{"formula": "hexagonal InGaO₃", "xc": "r2SCAN+D4", "formation energy [eV atom⁻¹]": -2.0}
{"formula": "AlCl3", "sg": "C2/m", "xc": "BLYP", "remark": "it relaxed far from the starting structure", "formation energy [eV atom⁻¹]": -1.6, "lab value": "formation enthalpy = -704.2 kJ/mol (298.15 K)"}
{"formula": "Ag₅IO₆ (pentasilver orthoperiodate)", "sg": "R3̄c, #167", "xc": "rev-vdW-DF2", "formation energy [eV atom⁻¹]": -0.2}
{"formula": "O'3-sodium nickel dioxide", "xc": "HSEsol", "formation energy [eV atom⁻¹]": -1.4}
{"formula": "B1 rubidium fluoride", "xc": "DFT (PBE)", "formation energy [eV atom⁻¹]": -2.6, "lab value": "formation enthalpy = -557.7 kJ/mol (298 K)"}
{"formula": "scacchite (manganous chloride)", "xc": "r2SCAN0", "formation energy [eV atom⁻¹]": -1.8, "lab value": "formation enthalpy = -481.3 kJ/mol, or -1.663 eV/atom (hexagonal)"}
{"formula": "CeMoO₄Cl", "sg": "Pc, #7", "xc": "r2SCANh", "formation energy [eV atom⁻¹]": -2.8}
{"formula": "orthorhombic perovskite lanthanum scandium oxide", "xc": "r2SCAN meta-GGA", "formation energy [eV atom⁻¹]": -3.8}
{"formula": "Cs₅P₅Se₁₂", "sg": "P4̄, #81", "xc": "DFT (PBEsol)", "formation energy [eV atom⁻¹]": -0.6}
{"formula": "FeSi-type cobalt monosilicide", "xc": "r2SCAN meta-GGA", "formation energy [eV atom⁻¹]": -0.5, "lab value": "formation enthalpy = -100.42 kJ/mol"}
{"formula": "orthorhombic perovskite silver metaniobate", "sg": "Pbcm, #57", "xc": "r2SCAN+D4", "formation energy [eV atom⁻¹]": -2.1}
{"formula": "CdCl2-type nickelous chloride", "sg": "R3̄m, #166", "xc": "r2SCAN-L", "formation energy [eV atom⁻¹]": -1.0, "lab value": "formation enthalpy = -304.8 kJ/mol (298 K, JANAF review of thermochemical data)"}